First-principles data

Task: estimate the r2SCAN result for SbP [C2/m, No. 12].
Answer: min. P–1NN distance 2.203 angstrom and longest P bond length in the first coordination shell 2.203 angstrom

Q: What does r2SCAN give for Al₃Co₃MoTi [P4̄m2, No. 115]?
A: The volume per atom is 12.9 A^3/atom.

Q: What does r2SCAN give for AlPd₂Hf [P6₃/mmc, No. 194]?
A: The lattice parameter a is 4.262 angstrom, the lattice constant c is 8.529 angstrom, the theoretical density is 10.36 g/cm^3 and the average nearest-neighbor distance is 2.633 angstrom.

Task: estimate the MACE-MPA-0 (machine-learned potential) result for Y₃O₂ [R3̄m, No. 166] (fixed Y₃N₂ cell).
Answer: C44 43.23 GPa, VRH Poisson's ratio 0.212, longitudinal sound velocity vl (polycrystalline) 4.751 km s⁻¹, transverse sound velocity vt of the polycrystalline aggregate 2.872 km s⁻¹ and θD from elastic constants 356.1 K

Task: estimate the PBE0 result for C18H16Cl2N4O2Te2 [P-1].
Answer: calculated smallest valence-to-conduction band gap at the same k-point 3.131 eV

Task: estimate the r2SCAN result for IrMo₅ [Amm2, No. 38].
Answer: density of electronic states g(E) within roughly 0.2 eV on either side of the Fermi level 1.055 states/eV per atom

Q: What does HSEsol give for InSb₄Se₇ [P3̄m1, No. 164]?
A: The calculated energy band gap is 0.00 eV.

Q: What does r2SCAN give for ordered ZnTe₀.₅S₀.₂₅Se₀.₂₅ [Cm, No. 8]?
A: The hole effective mass (harmonic mean over directions) is 0.333 m_e.

Task: estimate the PBEsol result for Pb₃P₄ [P4̄3m, No. 215].
Answer: density of electronic states g(E) within roughly 0.2 eV on either side of the Fermi level 0.174 states/eV per atom, Voigt–Reuss–Hill shear modulus 17.14 GPa, isotropic Young's modulus in the Voigt–Reuss–Hill (VRH) scheme 40.66 GPa, C11 39.57 GPa, C12 12.61 GPa and C44 20.12 GPa

Task: estimate the TM result for LiYPo2 [R-3m].
Answer: ΔHf -1.08 eV atom⁻¹

Task: estimate the LDA result for NbBiCa₂O₆ [C2/m, No. 12] (under uniaxial strain of -3% in the [010] direction).
Answer: calculated energy band gap 1.88 eV

Task: estimate the r2SCAN result for AuRbF₄ [P4/mmm, No. 123].
Answer: volume per atom 19.2 A^3/atom
In experiments on AuRbF4 (I4/mcm), the volume is 18.86 Å³/atom (diffraction).

Q: What does PBEsol give for TiCoRhSi [Cmmm] (at 2.5 GPa)?
A: The density of electronic states g(E) within roughly 0.4 eV on either side of the Fermi level is 0.648 states/eV per atom.

Q: What does r2SCAN give for Cu₂CoMnTe₄ [P4̄2m, No. 111]?
A: The density of electronic states g(E) within roughly 0.4 eV on either side of the Fermi level is 0.504 states/eV per atom and the largest atomic spin magnetic moment is 3.812 Bohr magnetons.

Q: What does HSE06 give for CrNa₃H₆ [C2/m, No. 12]?
A: The largest atomic spin magnetic moment is 2.988 Bohr magnetons and the median photon energy hν for optical transitions is 7.772 eV.

Task: estimate the r2SCAN+D3(BJ) result for C14H12N2O4 [P-1] (at 1.5 GPa) (remark: without LO-TO splitting).
Answer: highest Γ-point phonon frequency 3251 cm⁻¹

Task: estimate the mBEEF result for LaCoGe [P4/nmm] (-2.25% biaxial strain in the (001) plane, other dimensions held).
Answer: density of electronic states g(E) within roughly 0.2 eV on either side of the Fermi level 0.472 states/eV per atom, spin polarization ratio near the Fermi energy 29.11 % and largest atomic spin magnetic moment 0.551 Bohr magnetons

Q: What does r2SCAN give for an atomically thin sheet of AmOI (remark: doubtful)?
A: The density of electronic states g(E) within roughly 0.2 eV on either side of the Fermi level is 0.463 states/eV per atom and the spin polarization ratio near the Fermi energy is 100 %.

Q: What does PET-OMat-S (machine-learned potential) give for MgCuZn2Se4 [I-42m] (-1% uniaxial strain along [100])?
A: The volume per atom is 23.7 A^3/atom.

Q: What does PET-OMAD-S (machine-learned potential) give for ordered Cd₀.₃₇₅Zn₀.₆₂₅S₀.₅Se₀.₅ [P3m1, No. 156] (pressurized to 4 GPa)?
A: The volume per atom is 21.5 A^3/atom.

Task: estimate the vdW-DF-C09 result for Cu₃AgCo [R3m, No. 160] (under biaxial strain of -2% in the (0001) plane).
Answer: density of electronic states g(E) within roughly 0.2 eV on either side of the Fermi level 0.583 states/eV per atom, spin polarization ratio near the Fermi energy -46.62 % and largest atomic spin magnetic moment 1.521 Bohr magnetons

Task: estimate the HSE06 result for AgPd₂Mn [P4/mmm, No. 123] (pressurized to 16 GPa).
Answer: calculated energy band gap 0.00 eV

Q: What does LAK give for PtRu₉ [P6̄m2, No. 187] (pressurized to 2.5 GPa)?
A: The density of electronic states g(E) within roughly 0.2 eV on either side of the Fermi level is 0.842 states/eV per atom.

Task: estimate the LDA result for C40 TiSi₂ [P6₂22, No. 180] (pressurized to 4.5 GPa).
Answer: density of electronic states g(E) within roughly 0.2 eV on either side of the Fermi level 0.388 states/eV per atom

Task: estimate the PET-OMat-S (machine-learned potential) result for RbGeCl₃ [R3̄, No. 148].
Answer: volume per atom 39.0 A^3/atom
Measurements on RbGeCl3 (P21/m) find a volume of 30.86 Å³/atom (diffraction).

Task: estimate the HSE06+D3 result for CH₃GeNO [Pnma, No. 62] (pressurized to 4 GPa).
Answer: volume per atom 10.5 A^3/atom

Task: estimate the rVV10 result for C₁₈H₁₆Se₂ [P2₁/c, No. 14].
Answer: volume per atom 10.2 A^3/atom

Q: What does PBEsol give for Al₂PtFe [P4/mmm, No. 123]?
A: The θD from elastic constants is 437.1 K.

Q: What does LDA give for C4H12Br4FeAs [F-43m] (at 2 GPa)?
A: The net spin moment is 0.23 Bohr magnetons per atom.

Q: What does r2SCAN give for PbSrO₃ [Imma, No. 74]?
A: The electron effective mass is 0.42 m_e.

Task: estimate the r2SCAN+rVV10+SOC result for C₄H₆N₂Te₂Si [Pmmn, No. 59] (pressurized to 1 GPa).
Answer: calculated energy band gap 2.72 eV

Q: What does G0W0+BSE give for C₆Br₄O₆Ru₂ [C2/m, No. 12]?
A: The binding energy of the first direct exciton is 1.693 eV, the E_opt (first bright exciton) is 3.768 eV and the RI at 589 nm (incl. excitons) is 1.829.